1. Mg<sub>3</sub>Cd<sub>4</sub>S<sub>5</sub>Se<sub>2</sub> (R3m): MACE-MPA-0 (machine-learned potential) shear modulus (Hill average) 15.65 GPa, Young's modulus (Hill average) 42.42 GPa, elastic constant C11 71.90 GPa, elastic constant C12 43.23 GPa, elastic constant C13 32.22 GPa, elastic constant C33 80.33 GPa
2. Sr<sub>2</sub>MgH<sub>6</sub> (P-3m1): PBEsol shear modulus (Hill average) 40.74 GPa, Young's modulus (Hill average) 95.49 GPa, elastic constant C11 101.8 GPa, elastic constant C12 15.48 GPa, elastic constant C13 26.12 GPa
3. CaF2-type cobalt disilicide, (110)-plane biaxial strain: +3%, cell clamped out of plane: GFN1-xTB (tight binding) energy relative to the unstrained cell 26.21 meV/atom, mean in-plane stress, positive in tension 9.224 GPa
4. YRhPtZn (F-43m): r²SCAN density 11.03 g/cm³, mean distance to the nearest neighbour 2.807 Å, lattice constant a 6.482 Å, mean distance from the Pt site to its 8 nearest neighbours 2.807 Å
5. CdZn<sub>4</sub>S<sub>5</sub> (R3m): r2SCAN+D3(BJ) (remark: doubtful: it includes the strain energy of another functional's geometry) formation energy -0.97 eV per atom
6. Cs<sub>2</sub>NaRhCl<sub>6</sub> (Fm-3m): r²SCAN (remark: without LO-TO splitting) highest zone-center phonon frequency 310 cm⁻¹
7. MoPt<sub>3</sub>Al<sub>2</sub> (P4/mmm), lattice fixed to that of MoRu<sub>3</sub>Al<sub>2</sub>: r²SCAN lowest optical phonon at the zone centre (negative if imaginary) 87.76 cm⁻¹
8. SrMg<sub>2</sub>SbBi (P3m1): GLLB-SC mean electron effective mass 0.32 electron masses
9. Ta3Nb3As3Sb2P (C2), -2.25% biaxial strain in the (001) plane: r²SCAN longest distance from Nb to its first shell of neighbours 2.747 Å, strain normal to the (001) plane 0.995 %
10. NbRh3Ga2 (P4/mmm): HSEsol volume 13.8 Å³ per atom
11. Cd<sub>4</sub>ZnSeTe<sub>4</sub> (R3m): r²SCAN lattice constant a 4.511 Å, lattice constant c 55.45 Å, density 5.631 g/cm³, mean distance to the nearest neighbour 2.726 Å
12. Ga<sub>4</sub>As<sub>3</sub>Bi (Amm2): AM05 formation energy -0.18 eV per atom
13. BaBi2ZrO6 (R-3), at 4.5 GPa: HSE06 calculated band gap 3.68 eV
14. K<sub>2</sub>H<sub>6</sub>SiO<sub>6</sub> (R-3): PBEsol bulk modulus 42 GPa
15. Ta2Si3C5 (P3m1), -1.5% uniaxial strain along [0001]: r²SCAN volume 11.8 Å³ per atom
16. LiAgSe (Cmme): MACE-MPA-0 (machine-learned potential) volume 22.7 Å³ per atom
17. CuAgB2S2Se2 (C2), +1.6% biaxial strain in the (010) plane, other dimensions held: r²SCAN mean distance to the nearest neighbour 2.123 Å, shortest distance from B to its first shell of neighbours 1.949 Å, longest distance from B to its first shell of neighbours 2.132 Å
18. Rb<sub>2</sub>SnTeO<sub>6</sub> (R3): r²SCAN (remark: without LO-TO splitting) highest zone-center phonon frequency 668 cm⁻¹
19. AgCu<sub>2</sub>AsTe<sub>4</sub> (I-42m), (001) biaxial strain, ε = -0.8%: HSE06 (remark: doubtful) calculated smallest direct gap 0.270 eV
20. Ba<sub>2</sub>CrSbO<sub>6</sub> (Fm-3m): PBEsol largest spin moment on one atom 2.484 μB
21. In2AlNAs2 (I-4m2), +1% biaxial strain in the (001) plane: r²SCAN energy relative to the unstrained cell 1.444 meV/atom, mean in-plane stress, positive in tension 1.091 GPa
22. Sr2HfS4 (Pbam): PET-OMAD-S (machine-learned potential) (remark: without LO-TO splitting) highest zone-center phonon frequency 330 cm⁻¹
23. Li<sub>2</sub>S (lithium sulfide) (Pnma), (100) biaxial strain, ε = -0.5%: PBEsol volume 13.9 Å³ per atom [experiment: unstrained Li2S (Fm-3m): volume = 15.62 Å³/atom (diffraction)]
24. VTa<sub>2</sub> (P-3m1), lattice fixed to that of VMo<sub>2</sub>: LDA+SOC density of states within about 0.2 eV of the Fermi level 1.370 states/eV per atom, mean Fermi velocity 3.256 10⁵ m/s
25. SnSi<sub>3</sub> (Pmmn), -3% [010] uniaxial strain: r²SCAN energy relative to the unstrained cell 9.383 meV/atom, uniaxial stress, positive in tension -4.334 GPa
26. MnCoGa (I4mm): HSE06 calculated band gap 0.00 eV
27. 4H-copper (P6<sub>3</sub>/mmc): PBEsol resistivity at 300 K 2.0 μΩ cm [experiment: Cu (phase not stated): resistivity = 1.71 μΩ cm (wire sample, Thomson bridge)]
28. Cu<sub>2</sub>SiSe<sub>2</sub>Te (Imm2), lattice fixed to that of Cu<sub>2</sub>GeSe<sub>2</sub>Te: r²SCAN mean distance to the nearest neighbour 2.392 Å, mean distance from the Si site to its 4 nearest neighbours 2.459 Å
29. CuAlSnSe<sub>4</sub> (I-4), (001) biaxial strain, ε = +2%: r²SCAN (remark: without LO-TO splitting) highest zone-center phonon frequency 341 cm⁻¹
30. Rh<sub>5</sub>Sb<sub>3</sub> (Cmmm): PBEsol elastic Debye temperature 227.5 K
31. AgIr<sub>2</sub>Cu (P4/mmm): HSE06 calculated band gap 0.00 eV
32. CSi<sub>3</sub> (Cm): HSE06 density of states within about 0.2 eV of the Fermi level 0.040 states/eV per atom